{"compound": "hexagonal NaBC", "space_group": "#187", "method": "PET-OMat-S (machine-learned potential)", "remark": "without LO-TO splitting", "highest-frequency Γ mode without LO–TO splitting [1/cm]": 997}
{"compound": "tetragonal ordered Zr2.5Ti0.5Sn", "space_group": "#139", "system": "shear strain of +3% between the [001] and [110] directions", "method": "HSE", "calculated band gap [eV]": 0.00}
{"compound": "tetragonal chromium phosphide (CrP)", "space_group": "#109", "system": "keeping the VP lattice", "method": "PBEsol+DMFT", "calculated band gap [eV]": 0.00}
{"compound": "BN", "space_group": "F-43m", "method": "HSE", "calculated band gap [eV]": 5.81, "experimental value": "band gap = 6.0 eV (cubic (zincblende), indirect)"}
{"compound": "cubic SnInNb6", "space_group": "#200", "system": "+2% uniaxial deformation along [001]", "method": "PET-MAD-S 1.6 (machine-learned potential)", "strain energy [meV/atom]": 3.674, "uniaxial stress (+ tensile, − compressive) [GPa]": 3.128}
{"compound": "GeSi3", "space_group": "I-42d", "system": "+3% uniaxial strain along [100]", "method": "GGA-PBEsol", "strain energy [meV/atom]": 6.756, "uniaxial stress (+ tensile, − compressive) [GPa]": 3.573}
{"compound": "L12 AgPt3", "method": "GGA-PBEsol", "volume [Å³ per atom]": 15.3, "experimental value": "volume = 14.83 Å³/atom (diffraction)"}
{"compound": "tetragonal cadmium orthosilicate (Cd2SiO4)", "space_group": "#139", "system": "keeping the Sr2SiO4 lattice", "method": "HISS", "remark": "without LO-TO splitting", "highest-frequency Γ mode without LO–TO splitting [1/cm]": 623}
{"compound": "hexagonal vanadium diboride", "method": "GGA-PBEsol", "lowest zone-centre optic mode frequency (negative when imaginary) [1/cm]": 487.8}
{"compound": "tetragonal Sn2InPdBa", "space_group": "#107", "method": "SG4", "calculated band gap [eV]": 0.00}
{"compound": "cubic Rh3V", "space_group": "#221", "method": "GW (G0W0 from PBEsol)", "average DOS within approximately ±0.2 eV of the Fermi level [states/eV per atom]": 0.484, "average vF [10⁵ m/s]": 5.113}
{"compound": "tetragonal Ga2Ag4La", "space_group": "#139", "method": "r2SCAN+D3(BJ)-ATM+SOC", "average DOS within approximately ±0.2 eV of the Fermi level [states/eV per atom]": 0.374}
{"compound": "B1 hafnium nitride", "method": "HSE", "volume [Å³ per atom]": 11.5, "experimental value": "volume = 11.53 Å³/atom (diffraction)"}
{"compound": "1T-hafnium diselenide", "space_group": "#164", "system": "-1% uniaxial deformation along [11-20]", "method": "r2SCAN+D3(BJ)", "remark": "doubtful: two programs disagree under rev-vdW-DF2", "calculated band gap [eV]": 0.70, "experimental value": "unstrained HfSe2 (CdI2 type, P-3m1): band gap = 1.13 eV (indirect, optical absorption)"}
{"compound": "orthorhombic ZnRb2O2", "space_group": "#72", "method": "HSE", "calculated smallest valence-to-conduction band gap at the same k-point [eV]": 3.475}
{"compound": "monoclinic ordered Ba0.5Sr0.5CdF4", "space_group": "#8", "method": "WC", "formation enthalpy [eV/atom]": -3.23}